GGA-PBE predicts that Ta3Ga2 (space group P4/mbm) (biaxially strained by -2% in the (110) plane) has a density of states within about 0.2 eV of the Fermi level of 0.318 states/eV per atom, an energy relative to the unstrained cell of 15.42 meV/atom and a mean in-plane stress, positive in tension of -7.362 GPa.

PET-OMAD-S (machine-learned potential) gives Sn2HgN2 (space group P4mm) a volume of 19.6 Å³/atom.

GGA-PBEsol gives PdNi3 (space group P4/mmm) a magnetic moment of 0.55 μB/atom. In experiments on Ni0.75Pd0.25 (alloy, Fm-3m), the saturation moment per atom is 0.59 μB.

PET-OMat-S (machine-learned potential) predicts that alpha-tungsten disilicide (+2% uniaxial deformation along [001]) has an energy relative to the unstrained cell of 7.064 meV/atom and a uniaxial stress, positive in tension of 8.089 GPa.

GGA-PBE gives AlGaAsP (space group Pmm2) (+2.4% biaxial strain in the (010) plane, other dimensions held) a hole mass (harmonic mean over directions) of 0.184 m_e, an energy relative to the unstrained cell of 13.04 meV/atom and a mean in-plane stress, positive in tension of 3.819 GPa.

GGA-PBE gives ordered InP0.2As0.4Sb0.4 (space group Imm2) a longest distance from Sb to its first shell of neighbours of 2.861 Å.

GGA-PBEsol predicts that ZrTiO4 (space group Cmmm) (+0.75% uniaxial strain along [010]) has a longest distance from Ti to its first shell of neighbours of 1.996 Å and a mean transverse strain of -0.077 %.

PET-OMAD-S (machine-learned potential) gives B5P3Sb2 (space group R3m) a volume of 14.0 Å³/atom.

MACE-MPA-0 (machine-learned potential) predicts that Lu3NiGa5 (space group P-62m) (+0.5% uniaxial deformation along [0001]) has a volume of 18.5 Å³/atom.

GGA-PBE predicts that GeHfO3 (space group Amm2) (remark: doubtful) has a volume of 14.1 Å³/atom.

PET-OMAD-S+D3(BJ) (machine-learned potential) gives zirconium silicon telluride (ZrSiTe) (space group P4/nmm) (-3% [110] uniaxial strain, lateral dimensions fixed) a lowest optical phonon at the zone centre (negative if imaginary) of 101.5 cm⁻¹.

GGA-PBE gives alpha-tungsten a volume of 16.1 Å³/atom. When it is measured, the volume is 15.85 Å³/atom (298 K, diffraction).